Calculated properties

When BeGe<sub>2</sub>MgP<sub>3</sub>Sb (P1) is calculated with GGA-PBEsol, the hole effective mass (harmonic mean over directions) is 0.248 m₀, the Voigt–Reuss–Hill shear modulus is 36.58 GPa, the E<sub>VRH</sub> is 93.12 GPa, the highest Γ-point phonon frequency of the simulation cell is 535.4 cm⁻¹, the excess enthalpy over a mechanical mixture of C2 Be<sub>2</sub>Ge<sub>2</sub>P<sub>3</sub>Sb and C2 Mg<sub>2</sub>Ge<sub>2</sub>P<sub>3</sub>Sb is 38.48 meV atom⁻¹ and the Poisson's ratio ν<sub>H</sub> in the Hill approximation is 0.273.
When PtPd<sub>3</sub>Ag<sub>2</sub> intermetallic (P2<sub>1</sub>/m) is calculated with r²SCAN, the separation of the closest pair of atoms is 2.769 angstrom.
We ran vdW-DF on a (0001) slab of IrCo<sub>2</sub>Al<sub>4</sub> intermetallic (R-3m) (19.4 Å slab) and found that its WF is 4.41 eV.
When AlBCu<sub>2</sub>Se<sub>4</sub> (I-4) is calculated with PET-MAD-S 1.6 (machine-learned potential), the volume is 19.2 Å^3/atom.
We ran HSE on the marcasite-type N<sub>2</sub>Ru(001) surface (5.3 Å slab) (remark: doubtful) and found that its theoretical band gap is 0.38 eV.
When the (110) surface of Mg2NbPd3 (P4/mmm) (4.1 Å film) is calculated with PET-MAD-S 1.6 (machine-learned potential), the surface energy per unit area is 1.61 J/m².
We ran r²SCAN on a S-on-O substitution (S<sub>O</sub>) in Ba<sub>2</sub>INaO<sub>6</sub> (I4/mmm) (1-in-18 replacement) and found that its lattice parameter a is 6.012 angstrom, its cell length c is 8.424 angstrom, its average distance from the impurity site to its closest neighbour is 2.327 angstrom and its relative change in volume per atom is 5.137 %.
When a neutral missing Sr atom (V<sub>Sr</sub>) (5-fold site) in Ba<sub>2</sub>Sr<sub>3</sub>In<sub>5</sub>Sn intermetallic (P-6m2) (calculated in a cell of 33 atoms) is calculated with r²SCAN, the average outward breathing displacement of the defect's nearest neighbours is 0.121 angstrom and the maximum change in position of a host atom is 0.261 angstrom.
When C substituting for N (site 2 of 4) in Ga6AlN7 (I-4m2) (7.14% C) is calculated with GGA-PBEsol (remark: doubtful), the total magnetization of the cell is 0.400 μB and the maximum spin magnetic moment on a single atom is 0.157 μB.
When a Cl-on-S substitution (Cl<sub>S</sub>) (next to 3 Zr) in S<sub>2</sub>Se<sub>2</sub>SnZr (P3m1) (x_Cl = 12.5%) is calculated with r²SCAN+D3(BJ), the lattice parameter a is 3.725 angstrom, the cell length c is 12.10 angstrom, the mean distance between the dopant and its 3 nearest neighbours is 2.697 angstrom and the relative change in volume per atom is -0.354 %.
When Sb substituting for Bi (site 1 of 2) in Ba2Bi2O7 (Imma) (1 in 8) is calculated with GGA-PBEsol (remark: doubtful: the average over energy may be far from the value at the Fermi level itself, and can even change the other way), the average DOS within approximately ±0.4 eV of the Fermi level is 0.153 states/eV per atom.
Experimentally, MnAu2Zn (B2, Pm-3m) has a saturation moment per atom of 1.15 μB. When MnAu<sub>2</sub>Zn intermetallic (Fm-3m) is calculated with WC, the net spin moment is 1.00 Bohr magnetons per atom.
When a Ti-on-Sc substitution (Ti<sub>Sc</sub>) (8-fold site) in Sc<sub>3</sub>Zn<sub>2</sub>Ga intermetallic (P-3m1) (1-in-18 replacement) is calculated with DFT-LDA, the average DOS within approximately ±0.4 eV of the Fermi level is 0.746 states/eV per atom.
When an atomically thin sheet of FeTa<sub>2</sub>S<sub>6</sub> (iron tantalum sulfide) (C2/m) (layer number N = 1) is calculated with HSE (remark: doubtful: it includes the strain energy of another functional's geometry), the ΔE<sub>f</sub> is -0.93 eV/atom.
When a neutral Zr interstitial in HfZr2TiO8 (P-42m) (24-atom cell) is calculated with r²SCAN, the maximum change in position of a host atom is 0.144 angstrom.
We ran rev-vdW-DF2 on a sheet of 2H-VS2 (P63/mmc) (1 layer) and found that its WF is 6.12 eV.
When a (100) slab of Fr<sub>5</sub>AuBr<sub>4</sub> (francium gold bromide) (I4/mmm) (5.2 Å slab) is calculated with HISS, the theoretical min. direct gap is 3.837 eV.
When Cu<sub>2</sub>GeSe<sub>3</sub> (Cm) is calculated with GGA-PBEsol (remark: doubtful: it relaxed to a cell whose proportions differ from the given one's by over 8%), the average DOS within approximately ±0.4 eV of the Fermi level is 0.207 states/eV per atom.
We ran rSCAN on Cs<sub>3</sub>ScF<sub>6</sub> (cesium scandium fluoride) (Fm-3m) and found that its theoretical band gap is 7.04 eV.
In experiments on YMn2Ge2 (I4/mmm), the ordered moment is 2.23 μB (for Mn, 2 K, neutron powder diffraction). When YMn2Ge2 (I4/mmm) is calculated with r²SCAN, the average DOS within approximately ±0.4 eV of the Fermi level is 0.487 states/eV per atom, the spin polarization near E<sub>F</sub> is -41.94 % and the maximum spin magnetic moment on a single atom is 3.813 μB.
We ran r²SCAN on AsSbSc<sub>2</sub> (P4/mmm) and found that its volume is 23.1 Å^3/atom.
When the (001) surface of Ta2Cr (I4/mmm) (19.3 Å film) is calculated with r²SCAN, the average DOS within approximately ±0.2 eV of the Fermi level is 0.855 states/eV per atom.
When a Zn-on-Pt substitution (Zn<sub>Pt</sub>) in Hf<sub>2</sub>V<sub>3</sub>Pt intermetallic (R-3m) (1-in-4 replacement) is calculated with GGA-PBEsol, the substitution energy E<sub>sub</sub> is 2.36 eV.
We ran rSCAN on CsH<sub>2</sub>O<sub>2</sub>P (Pnma) and found that its theoretical band gap is 5.66 eV.
We ran r²SCAN on the SSc<sub>3</sub>Se<sub>2</sub>(001) surface (Immm) (17.1 Å slab) and found that its average nearest-neighbor distance is 2.597 angstrom, its geometric slab thickness excluding atomic radii is 15.59 angstrom and its separation of the closest pair of atoms is 2.461 angstrom.
When BaCa<sub>3</sub>Ru<sub>4</sub>O<sub>12</sub> (barium calcium ruthenium oxide) (Pm) is calculated with r²SCAN (remark: doubtful), the net spin moment is 0.40 Bohr magnetons per atom.
We ran r²SCAN on the (11-20) surface of FeCoNi2 (P-3m1) (4.9 Å film) and found that its average nearest-neighbor distance is 2.379 angstrom, its geometric slab thickness excluding atomic radii is 3.808 angstrom and its separation of the closest pair of atoms is 2.360 angstrom.
When neutral C at an interstitial site (C<sub>i</sub>) in Pt<sub>9</sub>Zn<sub>2</sub>Sn intermetallic (P4/mmm) (supercell size: 24 atoms, reference: pure elements) is calculated with SCAN+rVV10 (remark: doubtful: it includes the strain energy of another functional's geometry), the formation energy E<sub>f</sub> is 2.42 eV.
When ScIn<sub>3</sub>Cr<sub>2</sub>O<sub>12</sub> (scandium indium chromium oxide) (Amm2) is calculated with r²SCAN, the median of the optical transition energies is 5.537 eV and the excess enthalpy over a mechanical mixture of I-42m In<sub>2</sub>CrO<sub>6</sub> and I-42m Sc<sub>2</sub>CrO<sub>6</sub> is 7.798 meV atom⁻¹.
We ran r²SCAN on a neutral missing Ba atom (V<sub>Ba</sub>) in BaAg<sub>2</sub>Sn<sub>3</sub> intermetallic (P6/mmm) (supercell size: 36 atoms, reference: pure elements) (remark: doubtful) and found that its formation energy E<sub>f</sub> is 2.76 eV.
When the (110) surface of Rh4NiIn5 (P4/mmm) (6.6 Å film) is calculated with r²SCAN+rVV10, the theoretical band gap is 0.00 eV.
When Ti<sub>3</sub>Nb<sub>2</sub>VN<sub>6</sub> (titanium niobium vanadium nitride) (Pmm2) is calculated with r²SCAN, the average DOS within approximately ±0.4 eV of the Fermi level is 0.488 states/eV per atom.